Calculated properties

## hexagonal K$_{3}$Sb
r²SCAN results
volume: 43 Å³ per atom
measured: volume 42.02 Å³/atom (diffraction)

## Ta$_{2}$WN$_{3}$ [P$\bar{6}$, No. 174]
rVV10 results
volume: 12 Å³ per atom

## MgHgS2 [P-4m2], -2% biaxial strain in the (001) plane
PET-OMat-S (machine-learned potential) results
volume: 25 Å³ per atom

## RhCuAl2 [P3m1]
GGA-PBEsol results
volume: 14 Å³ per atom

## delafossite AgInO$_{2}$ [R$\bar{3}$m, No. 166]
GGA-PBEsol results
volume: 15 Å³ per atom
measured: volume 14.63 Å³/atom (diffraction)

## LiIrGa$_{2}$ [Fm$\bar{3}$m, No. 225], at 3 GPa
PET-OMAD-S (machine-learned potential) results
volume: 13 Å³ per atom
measured: LiIrGa2 (Fm-3m) at ambient pressure: volume 13.53 Å³/atom (diffraction)

## AlB2-type ZrB2 [P6/mmm]
GGA-PBEsol results
volume: 10 Å³ per atom
measured: volume 10.18 Å³/atom (diffraction)

## CuAlTe2 [R-3m]
r²SCAN results
volume: 29 Å³ per atom

## CsAu [Pm$\bar{3}$m, No. 221], -3.6% uniaxial strain along [001]
PBE+D3(BJ) results
volume: 38 Å³ per atom
measured: unstrained CsAu (Pm-3m): volume 38.71 Å³/atom (diffraction)

## CuAg$_{3}$Br$_{4}$ [Pm$\bar{3}$m, No. 221]
PET-OMAD-S (machine-learned potential) results
volume: 22 Å³ per atom

## Al$_{4}$PN$_{3}$ [P$\bar{4}$3m, No. 215]
PET-OMAD-S (machine-learned potential) results
volume: 13 Å³ per atom

## MgCuP [P6$_{3}$/mmc, No. 194]
PET-OMat-S (machine-learned potential) results
volume: 16 Å³ per atom

## half-Heusler YPtSb, at 1.5 GPa
rSCAN results
volume: 23 Å³ per atom
measured: YPtSb (F-43m) at ambient pressure: volume 23.05 Å³/atom (diffraction)

## bcc W
GGA-PBEsol results
volume: 16 Å³ per atom
measured: volume 15.85 Å³/atom (diffraction)

## cubic perovskite KMgF$_{3}$
PBEsol+D3(BJ) results
volume: 12 Å³ per atom
measured: volume 12.70 Å³/atom (diffraction)

## cadmoselite (CdSe), at 2 GPa
Stillinger-Weber (force field) results
volume: 27 Å³ per atom
measured: CdSe (P63mc) at ambient pressure: volume 28.05 Å³/atom (diffraction)

## MgCd$_{2}$Se$_{3}$ [I$\bar{4}$m2, No. 119]
PET-OMat-S (machine-learned potential) results
volume: 29 Å³ per atom

## hcp Li, +3% uniaxial strain along [0001]
PET-MAD-S 1.6 (machine-learned potential) results
volume: 22 Å³ per atom
measured: unstrained Li (P63/mmc): volume 21.34 Å³/atom (78 K, diffraction)

## In$_{2}$GaAsSb$_{2}$ [I$\bar{4}$m2, No. 119]
PET-OMat-S (machine-learned potential) results
volume: 32 Å³ per atom

## TiNi2Sn [Fm-3m]
r²SCAN results
volume: 14 Å³ per atom
measured: volume 14.11 Å³/atom (diffraction)

## inverse perovskite Ti$_{3}$InN
vdW-DF2 results
volume: 16 Å³ per atom

## Mo$_{2}$CoNi [Pmmm, No. 47]
r²SCAN results
volume: 13 Å³ per atom

## hexagonal close-packed Na
GGA-PBEsol results
remark: doubtful
volume: 36 Å³ per atom
measured: volume 37.81 Å³/atom (5 K, diffraction)

## Ca$_{3}$BN$_{3}$ [P4/mmm, No. 123], -1.2% biaxial strain in the (001) plane
PBE+rVV10L results
volume: 14 Å³ per atom
measured: unstrained Ca3BN3 (P4/mmm): volume 14.78 Å³/atom (diffraction)